First-principles data

NiRe2O8 (P-3m1) was studied in DFT-HSE06, where its maximum local spin moment equals 1.749 μ_B.

The Re$_\text{Lu}$ defect in M-type lutetium tantalate (C2/c, monoclinic) (25% Re doping) was studied in DFT-PBEsol (remark: doubtful: the result may have an error that comes from the set-up or the analysis), where its maximum local spin moment equals 1.145 μ_B.

Within HSE12, ZnVAlO4 (Imma) is found to have a maximum local spin moment of 1.664 μ_B.

Within HISS, a K2 Ni1 O2(110) slab (I4/mmm, tetragonal) (slab thickness = 8.3 Å) is found to have a maximum local spin moment of 1.516 μ_B.

Within DFT-r2SCAN, the Ta$_\text{Lu}$ defect in thortveitite-type lutetium pyrosilicate (substituted fraction x = 1/6) (remark: doubtful: two programs disagree under PBEsol) is found to have a maximum local spin moment of 1.040 μ_B.

nickel metavanadate (NiV$_2$O$_6$) (Amm2, orthorhombic) was studied in HLE17, where its maximum local spin moment equals 1.605 μ_B.

copper metasilicate (CuSiO$_3$) (Pmma, orthorhombic) was studied in r2SCAN+rVV10 (remark: not the ground state), where its maximum local spin moment equals 0.696 μ_B.

Within vdW-DF-C09, Ag2 Fe1 O8 Rb1 V2 (P$\bar{3}$, trigonal) (remark: not the ground state) is found to have a maximum local spin moment of 3.890 μ_B. In the lab, it shows an ordered moment of 3.3 μB (for Fe, 1.5 K, neutron powder diffraction).

Within PBEsol+SOC, As1 Ni1 O4 (I4$_1$md, tetragonal) is found to have a maximum local spin moment of 0.785 μ_B and a maximum absolute site-resolved orbital moment m$_{orb}$ of 0.074 μ_B.

The Ge$_\text{Bi}$ defect in sodium bismuthide (Na$_3$Bi) (P$\bar{3}$c1, trigonal) (substituted fraction x = 1/6) was studied in AM05 (remark: doubtful: differences from other cells or methods may come from unequal k-meshes, smearings or other settings), where its maximum local spin moment equals 0.217 μ_B.

Within DFT-HSE06, a Cr2 Sc1 Te4(001) slab (C2/m, monoclinic) (slab thickness = 18.4 Å) is found to have a maximum local spin moment of 3.715 μ_B.

F1 Mg6 Nb4 O15 (Cm, monoclinic) was studied in DFT-r2SCAN, where its maximum local spin moment equals 0.709 μ_B.

huntite-type LaFe$_3$B$_4$O$_{12}$ was studied in PBEsol+U (remark: not the ground state), where its maximum local spin moment equals 4.329 μ_B.

Mo3Co2N (P4132) was studied in HSE12s, where its maximum local spin moment equals 2.338 μ_B.

Mn1 O6 Y2 Zn1 (C2/m, monoclinic) was studied in DFT (LDA), where its maximum local spin moment equals 2.878 μ_B.

Within HSE12s, tau-Co$_{20}$Al$_3$B$_6$ is found to have a maximum local spin moment of 1.880 μ_B. In the lab, it shows an ordered moment of 0.6 μB (for Co, thermomagnetic measurement).

Within MGGAC, a Cr1 Sb1 Se1(001) slab (P2$_1$3, cubic) (slab thickness = 12.6 Å) is found to have a maximum local spin moment of 3.424 μ_B.

The neutral Te$_\text{Co}$ defect (next to 2 Br and 4 Te) in ordered CoTeCl$_{0.5}$Br$_{0.5}$ (Pmm2, orthorhombic) (24-site supercell) was studied in BEEF-vdW, where its maximum local spin moment equals 0.008 μ_B.

Within PBEsol+SOC, I6 Mg2 Mn1 (P$\bar{3}$1m, trigonal) is found to have a maximum local spin moment of 4.343 μ_B and a maximum absolute site-resolved orbital moment m$_{orb}$ of 0.026 μ_B.

Er1 O8 P2 Rb3 (P$\bar{3}$m1, trigonal) was studied in DFT-PBEsol, where its maximum local spin moment equals 2.891 μ_B.

Within r2SCAN+rVV10, the neutral Co$_\text{Zn}$ defect (next to 8 Ti and 6 Zn) in Co1 Ti4 Zn3 (P4/mmm, tetragonal) (32-site supercell) is found to have a maximum local spin moment of 1.674 μ_B.

Within DFT-r2SCAN, the neutral v$_\text{Cl}$ defect (8-fold site) in alpha-Gd$_2$NCl$_3$ (24-site supercell) is found to have a maximum local spin moment of 6.815 μ_B.

GeCu2O4 (Fddd) was studied in BEEF-vdW, where its maximum local spin moment equals 0.581 μ_B. Measurements on GeCu2O4 (I41/amd) find an ordered moment of 0.89 μB (for Cu, 2 K, neutron powder diffraction).

The As$_\text{O}$ defect (5-fold site) in Cs3 O4 Re1 (Imm2, orthorhombic) (6.25% As doping) was studied in DFT-PBEsol (remark: doubtful: differences from other cells or methods may come from unequal k-meshes, smearings or other settings), where its maximum local spin moment equals 0.333 μ_B.

Cs2RuF2I2Br2 (Fmmm) was studied in optB88-vdW, where its maximum local spin moment equals 1.478 μ_B.

Within HSE03, gadolinium niobate (GdNbO$_4$) (P2/c, monoclinic) is found to have a maximum local spin moment of 6.939 μ_B.

VGaF6 (P-1) was studied in DFT-HSE06, where its maximum local spin moment equals 1.870 μ_B.

O12 Rh2 Y5 (C2/m, monoclinic) was studied in DFT-HSE06, where its maximum local spin moment equals 0.820 μ_B.

a Cl6 Mn2 Pb1(11$\bar{2}$0) slab (P$\bar{3}$1m, trigonal) (slab thickness = 9.7 Å) was studied in SOGGA, where its maximum local spin moment equals 4.438 μ_B.

Ba2 Fe3 O8 Y1 (P4/mmm, tetragonal) was studied in DFT-HSE06 (remark: not the ground state), where its maximum local spin moment equals 4.124 μ_B. Experiment gives it an ordered moment of 3.8 μB (for Fe, 10 K, neutron diffraction).

Within DFT (LDA), CrVMoO7 (P-1) is found to have a maximum local spin moment of 2.801 μ_B.

Cu8 O15 P1 Sc8 (P3m1, trigonal) was studied in r2SCAN+rVV10, where its maximum local spin moment equals 0.215 μ_B.